Calculated properties

Q: What does DFT-HSE06 give for K₂P₂S₆ (Immm)?
A: The calculated band gap is 2.72 eV.

Task: estimate the DFT-HSE06 result for zinc-blende InP (F-43m).
Answer: calculated band gap 1.35 eV
In the lab, InP (F-43m) shows a band gap of 1.35 eV (cubic (-43m)).

Task: estimate the DFT-r2SCAN result for the molybdenum cobalt boride Mo₃CoB₃ (Cmcm).
Answer: calculated band gap 0.00 eV

Task: estimate the DFT-HSE06 result for the calcium titanium tin oxide CaTi₂SnO₆ (Amm2).
Answer: calculated band gap 2.99 eV

Task: estimate the DFT-r2SCAN result for the calcium nickel oxide CaNi₄O₆ (Cmcm).
Answer: calculated band gap 0.00 eV

Task: estimate the DFT-HSE06 result for Sb₆O₁₃ (Imm2).
Answer: calculated band gap 3.29 eV

Q: What does DFT-HSE06 give for Li2AgF4 (C2/c)?
A: The calculated band gap is 2.88 eV.

Q: What does G0W0 with spin-orbit coupling give for Ge₃TeSe₂ (P3m1)?
A: The calculated band gap is 0.59 eV.

Q: What does DFT-HSE06 give for Ag₂HgSiTe₂S₂ (C2)?
A: The calculated band gap is 1.14 eV.

Q: What does DFT-HSE06 give for the copper manganese gallium sulfide CuMnGaS₃ (Cm)?
A: The calculated band gap is 2.05 eV.

Task: estimate the DFT-HSE06 result for Li₂PdP₂O₇ (Imma).
Answer: calculated band gap 3.15 eV

Task: estimate the r2SCAN+U result for the barium yttrium iron oxide BaYFe₂O₅ (Pmma).
Answer: calculated band gap 1.34 eV

Q: What does G0W0 with spin-orbit coupling give for the strontium yttrium fluoride SrY₂F₈ (C2/m)?
A: The calculated band gap is 11.52 eV.

Q: What does HSE06+D3 give for Cu₂BeGeTe₄ (I4̄2m)?
A: The calculated band gap is 0.24 eV.

Task: estimate the r2SCAN+rVV10 result for Rb₂TeS₄ (C2/m).
Answer: calculated band gap 1.78 eV

Task: estimate the DFT-r2SCAN result for scheelite ZrGeO₄.
Answer: calculated band gap 4.60 eV

Task: estimate the DFT-r2SCAN result for Ti₂GeN (P6₃/mmc).
Answer: calculated band gap 0.00 eV

Task: estimate the DFT-HSE06 result for BaSbF₅ (Pbcm).
Answer: calculated band gap 6.13 eV

Q: What does r2SCAN+U give for Li₄Ni₃Ti₃Nb₂O₁₆ (Cm)?
A: The calculated band gap is 2.19 eV.

Q: What does DFT-r2SCAN give for montroydite (HgO) (Pnma)?
A: The calculated band gap is 1.62 eV.
In the lab, HgO (Pnma) shows a band gap of 1.9 eV (montroydite).

Task: estimate the DFT-HSE06 result for zinc-blende BeS (F-43m).
Answer: calculated band gap 4.08 eV
In experiments on it, the band gap is 5.5 eV.

Q: What does DFT-HSE06 give for β-TeO₃?
A: The calculated band gap is 3.02 eV.
Measurements on TeO3 (R-3c) find an optical gap of 3.1 eV (at an unstated temperature, by diffuse reflectance).

Q: What does DFT-r2SCAN give for the zirconium sulfide Zr₂₁S₈ (I4/m)?
A: The calculated band gap is 0.00 eV.

Task: estimate the DFT-HSE06 result for AgBr₂Cl (Cm).
Answer: calculated band gap 1.78 eV